DFT results

Compound, Symmetry, Method, Remark, Atomic volume [Å^3/atom], experiment
Tl2TeBr6, P4/mnc, HSE06, -, 35.6, volume 33.10 Å³/atom (diffraction)
SrZrO3, Pnma, revTPSS, -, 14.0, volume 13.79 Å³/atom (diffraction)
tetragonal silver indium diselenide, -, rev-vdW-DF2, -, 28.3, volume 27.27 Å³/atom (diffraction)
hexagonal close-packed rhenium, -, B3LYP, -, 15.1, volume 14.71 Å³/atom (diffraction)
yttrium(III) chloride (YCl3), C2/m, BEEF-vdW, -, 32.7, volume 31.05 Å³/atom (diffraction)
niggliite (PtSn), -, HSEsol, -, 19.7, volume 19.91 Å³/atom (diffraction)
Li2SO4·H2O, P21, optB88-vdW, -, 10.2, volume 10.33 Å³/atom (diffraction)
Bi2Hg3S2Cl8, C2/m, rVV10, -, 27.4, "volume 26.40 Å³/atom (293 K, diffraction)"
V-Au compound VAu2, Cmcm, MS2, -, 16.2, volume 15.93 Å³/atom (diffraction)
jadarite NaLiHSiB3O8, -, HSE06+D3, -, 9.7, "volume 9.90 Å³/atom (298 K, diffraction)"
buetschliite (K2Ca(CO3)2), -, r2SCAN, -, 13.7, volume 13.83 Å³/atom (diffraction)
L12 Fe3Pt, -, rev-vdW-DF2, -, 12.8, volume 12.97 Å³/atom (diffraction)
sphalerite-type cuprous fluoride, -, rev-vdW-DF2, -, 14.1, -
Ho-Au compound HoAu2, I4/mmm, revPBE, -, 21.4, volume 20.15 Å³/atom (diffraction)
half-Heusler TiPtSn, -, r2SCAN, -, 19.8, volume 19.48 Å³/atom (diffraction)
gadolinium monosilicide (GdSi), Pnma, BEEF-vdW, -, 22.5, volume 22.12 Å³/atom (diffraction)
hexagonal close-packed zinc metal, -, BEEF-vdW, -, 16.0, volume 15.21 Å³/atom (diffraction)
lead bismuth selenide (Pb7Bi4Se13), C2/m, optB88-vdW, -, 30.0, "volume 28.80 Å³/atom (300 K, diffraction)"
potassium tin sulfide (K2Sn2S5), C2/c, HSE06, -, 26.9, -
double perovskite lanthanum magnesium titanate, -, r2SCAN+D3, -, 12.1, volume 12.10 Å³/atom (diffraction)
terbium orthophosphate (TbPO4), I41/amd, revTPSS, -, 12.2, volume 12.19 Å³/atom (diffraction)
potassium lead chloride (KPb2Cl5), P21/c, r2SCAN, it relaxed far from the starting structure, 27.8, volume 27.44 Å³/atom (diffraction)
cesium cadmium telluride (Cs2Cd3Te4), Ibam, r2SCAN, -, 39.4, volume 37.08 Å³/atom (diffraction)
perovskite potassium cobalt trifluoride, Pm-3m, r2SCAN-L, -, 13.4, volume 13.49 Å³/atom (diffraction)
Zr-Ga compound Zr2Ga, I4/mcm, RPBE, -, 21.0, volume 20.39 Å³/atom (diffraction)
Er2CdS4 spinel, -, B3LYP, -, 25.8, volume 24.42 Å³/atom (diffraction)
B6P, R-3m, HSE06, -, 8.6, -
L12 NbRh3, -, revTPSS, -, 14.3, volume 14.34 Å³/atom (diffraction)
wurtzite zinc(II) sulfide, -, optB86b-vdW, -, 19.7, volume 19.81 Å³/atom (diffraction)
barium aluminum selenide (BaAl4Se7), Pc, vdW-DF-cx, -, 25.9, "volume 25.32 Å³/atom (93 K, diffraction)"
thallium mercury selenide (Tl2Hg3Se4), C2/c, AM05, -, 28.8, "volume 27.26 Å³/atom (293 K, diffraction)"
antimony sulfide bromide (SbSBr), Pnma, r2SCANh, -, 28.3, volume 26.01 Å³/atom (diffraction)